* Cd4SeTeS2 [Amm2], +0.8% (100) biaxial strain: PET-OMat-S+D3(BJ) (machine-learned potential) cell volume per atom 28.5 Å3/atom
* HgBr2 (mercury(II) bromide) [Cmc21], at 3 gigapascals: rev-vdW-DF2 lowest q = 0 optical phonon frequency ν_opt (minus sign if imaginary) 25.52 cm^-1
* La4TiAsTe2 [P2/m]: LDA calculated E_g 0.00 eV
* Fr2AsOF5 [I4mm]: HSE06+BSE binding energy of the first direct exciton 2.588 eV, lowest optically allowed excitonic transition energy 2.665 eV, refractive index at λ = 589 nm from the Bethe–Salpeter equation 1.574
* Al2TeS4 [C2/m], shear strain of +4.5% between the [010] and [100] directions: HSE06+D3 calculated E_g 2.48 eV
* AgRhSe2 [R-3m]: r²SCAN ΔH_f -0.30 eV atom⁻¹
* Mg2Hg2S3Se [R3m]: PET-OMAD-S (machine-learned potential) (remark: without LO-TO splitting) ω_max(Γ) 354 cm^-1
* Pb4SnS3Te2 [R3m]: r²SCAN+rVV10 cell volume per atom 28.8 Å3/atom
* TiW6Al [P4/mmm]: HSE electronic density of states near the Fermi level (within about 0.2 eV) 0.537 states/eV per atom
* Y2GaAlN4 [C2/m], -1% uniaxial strain along [010]: HSE calculated E_g 2.16 eV
* M'-type lutetium tantalate: GGA-PBEsol cell volume per atom 11.8 Å3/atom; vs observed: volume 11.92 Å³/atom (diffraction)
* La4Ni3O8 [I4/mmm], at 8 GPa: r²SCAN calculated E_g 0.00 eV
* Ca2Mg5Si3 [P4mm]: WC electronic density of states near the Fermi level (within about 0.2 eV) 0.284 states/eV per atom
* TiMn4Mo [F-43m]: GGA-PBEsol ΔH_f -0.19 eV atom⁻¹
* BaEu4Y4 [I4/mmm]: r²SCAN electronic density of states near the Fermi level (within about 0.2 eV) 1.265 states/eV per atom, spin polarization P close to the Fermi level 53.85 %, modulus of rigidity (Hill average) 11.71 GPa, aggregate Young's modulus Y (VRH) 29.77 GPa, C11 41.15 GPa, C12 2.32 GPa
* Ta2FeIr2CoAl2 [P-4m2]: MACE-MPA-0 (machine-learned potential) (remark: doubtful: it relaxed to a cell whose proportions differ from the given one's by over 8%) ΔH_f -0.60 eV atom⁻¹
* CrAl [Fd-3m]: WC ΔH_f -0.09 eV atom⁻¹
* Ba4Ag8SnBiAs6 [I-42m]: GGA-PBEsol ΔH_f -0.49 eV atom⁻¹
* Dy2S2Te [I4/mmm]: HSE maximum atom-resolved spin moment 4.930 Bohr magnetons
* RbLiTiF6 [P312]: vdW-DF-C09 B_0 32 GPa
* FeRuAu2O8 [I-4]: HSE net spin moment 0.09 μB per atom
* LaRhIn4Si2 [P4/mmm]: r²SCAN+SOC electronic density of states near the Fermi level (within about 0.2 eV) 0.291 states/eV per atom
* TiV3C3 [R3m]: LDA electronic density of states near the Fermi level (within about 0.2 eV) 0.720 states/eV per atom
* Zr3NiO [Cmcm], uniaxial strain ∥ [100]: +1%: PET-MAD-S 1.6 (machine-learned potential) strain energy 0.861 meV per atom, uniaxial stress σ (positive in tension) 1.723 GPa